PET-OMat-S (machine-learned potential) gives ordered Ge₀.₄Si₀.₆ (#44) a volume per atom of 21.6 Å3/atom.
GGA-PBEsol gives fcc iron (#225) (remark: not the ground state; doubtful) a volume per atom of 9.9 Å3/atom. Measurements on it find a volume of 11.89 Å³/atom (diffraction).
GGA-PBEsol gives WC-type tantalum carbide a ρ_calc of 14.13 g cm⁻³, an avg. NN distance rNN of 2.257 Å, a unit-cell parameter a of 3.026 Å, a unit-cell edge length c of 2.859 Å and a shortest Ta–X distance (X any atom) of 2.257 Å. In experiments on TaC (NaCl type, Fm-3m), the density is 14.5 g/cm³ (X-ray density).
GGA-PBE predicts that Rb₅Hg₃ (#156) has a density of states within about 0.2 eV of the Fermi energy of 0.657 states/eV per atom.
PET-OMAD-S (machine-learned potential) gives CaHI (calcium hydride iodide) (#194) a formation enthalpy of -1.17 eV/atom.
RPBE gives Rb₅Au₃ (#156) a volume per atom of 55.2 Å3/atom.
GGA-PBE predicts that an isolated sheet of In₄TeSeS₂ has a mh* (harmonic average over directions) of 0.285 m₀.
GGA-PBE gives LiAlS2 (R3m) (on the lattice of LiGaS2) an electron band mass of 0.27 m₀.
revPBE gives Ca₂OI₂ (#65) an electron band mass of 0.70 m₀.
DFT-LDA predicts that BiSbTe3 (C2) has a volume per atom of 31.4 Å3/atom.
r²SCAN+SOC gives CuAu-ordered GaAs₀.₅Sb₀.₅ (#115) (+2.4% biaxial strain in the (001) plane, other dimensions held) an E(ε) − E(0) of 11.96 meV per atom and a mean in-plane stress (negative in compression) of 2.938 GPa.
PET-OMat-S+D3(BJ) (machine-learned potential) predicts that Ge3SiO8 (C2/m) (+2.25% uniaxial strain along [100], other dimensions held) has an E(ε) − E(0) of 4.051 meV per atom and a uniaxial tensile stress (negative in compression) of 6.193 GPa.
GGA-PBE gives CoPt₂Al (#156) (at 10 GPa) a net spin moment of 0.32 μB per atom.
GGA-PBEsol gives BaAl2SnO6 (P4/mmm) a density of states within about 0.2 eV of the Fermi energy of 0.226 states/eV per atom.
PBE+D3 gives In₃P₂As (#156) (+2% biaxial strain in the (0001) plane) an E(ε) − E(0) of 8.097 meV per atom and a mean in-plane stress (negative in compression) of 2.345 GPa.
PET-OMat-S (machine-learned potential) predicts that ordered Hf₀.₅Zr₀.₅O₂ (#65) has a volume per atom of 12.9 Å3/atom.
revTPSS gives Na₂SnHfO₄ (#8) (on the lattice of Cu2SnHfO4) a calculated band gap of 1.22 eV.
GGA-PBEsol predicts that rock-salt titanium carbide (#225) has a bulk elastic modulus of 267 GPa. As measured, TiC (Fm-3m) has a bulk modulus of 242 GPa (rock-salt).
SevenNet-l3i5 (machine-learned potential) gives AlNbO₄ (aluminum niobate) (#65) (remark: without LO-TO splitting) a maximum zone-center phonon frequency (no LO-TO splitting) of 769 1/cm.
GGA-PBEsol gives an isolated sheet of SnCdS₂ an electron band mass of 0.36 m₀.
DFT-LDA gives In2AsSb (P-4m2) a volume per atom of 30.2 Å3/atom.
PET-OMat-S (machine-learned potential) predicts that GeSiN2O (P21) has a volume per atom of 13.2 Å3/atom.
GGA-PBEsol predicts that an isolated sheet of NiPS₃ (nickel phosphorus trisulfide) (remark: doubtful) has a density of states within about 0.2 eV of the Fermi energy of 0.612 states/eV per atom.
GGA-PBE predicts that wurtzite GaAs (P63mc) has a volume per atom of 24.0 Å3/atom. In experiments on GaAs (F-43m), the volume is 22.59 Å³/atom (diffraction).
r²SCAN+SOC gives LaAuIn (#189) a calculated band gap of 0.00 eV.
PET-MAD-S 1.6 (machine-learned potential) predicts that B4NPAs2 (R3m) (remark: without LO-TO splitting) has a maximum zone-center phonon frequency (no LO-TO splitting) of 1002 1/cm.
GGA-PBEsol predicts that InAuPdSn (#156) has a density of states within about 0.2 eV of the Fermi energy of 0.503 states/eV per atom, a mean carrier speed at the Fermi energy of 7.985 10⁵ m/s, an orientationally averaged unscreened plasma frequency of 7.112 eV, a basal-plane Drude plasma energy ħω_p of 7.726 eV, a Drude plasma frequency for light polarized along c of 5.691 eV and a direction-averaged ρλ of 9.457 10⁻¹⁶ Ω m².
GGA-PBE predicts that Ga₂NP (#156) has an elastic tensor component C33 of 234.6 GPa and an elastic tensor component C44 of 50.91 GPa.
GW (G₀W₀@PBE) predicts that wurtzite zinc selenide (+2% biaxial strain in the (0001) plane) has a calculated band gap of 2.00 eV. In the lab, unstrained ZnSe (wurtzite, P63mc) shows a band gap of 2.8 eV (0 K, direct).
GFN1-xTB (tight binding) gives InGa₂N₃ (#119) (+2% uniaxial strain along [001], other dimensions held) a lowest optical-branch frequency at the BZ center (negative for an imaginary mode) of 89.78 1/cm.
MACE-MPA-0+D3(BJ) (machine-learned potential) predicts that ordered In₀.₇₅Ga₀.₂₅Se (#156) (-1% biaxial strain in the (11-20) plane) has a volume per atom of 28.5 Å3/atom.
DFT-LDA predicts that high cristobalite (silica) has a formation enthalpy of -3.01 eV/atom. Measurements on it find a formation enthalpy of -906 kJ/mol (β cristobalite, 298 K).